First-principles data

We ran RPBE on the (10-10) facet of AlN (10.8 Å thick) and found that its theoretical smallest direct gap is 2.788 eV. Experiment gives bulk AlN (P63mc) a band gap of 6.23 eV (300 K).
We ran HSE06@PBE on WSSe (space group R3m, No. 160) and found that its theoretical smallest direct gap is 2.322 eV. Experimentally, WSSe (alloy, P63/mmc) has an optical gap of 1.77 eV (1 layer, micro-photoluminescence peak).
We ran LAK on the (10-10) facet of hexagonal Na₃Bi (space group P6₃/mmc, No. 194) (4.7 Å thick) and found that its theoretical smallest direct gap is 0.221 eV. When Na3Bi (P63/mmc) is measured, the band gap is 0.3 eV (film, 2 layers, 5 K, scanning tunnelling spectroscopy).
When the (11-20) facet of InGaNAs (space group R3m, No. 160) (3.6 Å thick) is calculated with PBEsol, the theoretical smallest direct gap is 1.579 eV.
We ran PBE on InGa2P3 (space group Imm2) and found that its theoretical smallest direct gap is 1.348 eV.
When the (100) facet of Cd₂ZnS₂Se (space group I-4m2, No. 119) (8.1 Å thick) is calculated with r2SCAN+D3(BJ), the theoretical smallest direct gap is 1.971 eV.
When the (001) surface of Ruddlesden-Popper Ba2PbO4 (space group I4/mmm) (6.6 Å film) is calculated with PBEsol, the theoretical smallest direct gap is 1.960 eV.
When the (11-20) surface of wurtzite AlSb (space group P63mc) (6.5 Å film) is calculated with HSE06@PBE, the theoretical smallest direct gap is 1.594 eV. Experimentally, bulk AlSb (zincblende, F-43m) has a smallest direct gap of 2.22 eV.
When ordered In₀.₅Ga₀.₅Se (space group R3m, No. 160) is calculated with revPBE+D3(BJ), the theoretical smallest direct gap is 0.422 eV.
We ran LDA on PtNiO₄ (space group C2/m, No. 12) and found that its theoretical smallest direct gap is 0.466 eV.
We ran HSEsol on the (100) facet of CrCS (space group Pmn2₁, No. 31) (4.3 Å thick) (remark: doubtful: the run may have ended in a false, metastable or unconverged electronic or spin state) and found that its theoretical smallest direct gap is 1.299 eV.
When the (11-20) surface of Li2NbBiO6 (space group R-3) (5.2 Å film) is calculated with vdW-DF-cx, the theoretical smallest direct gap is 1.145 eV.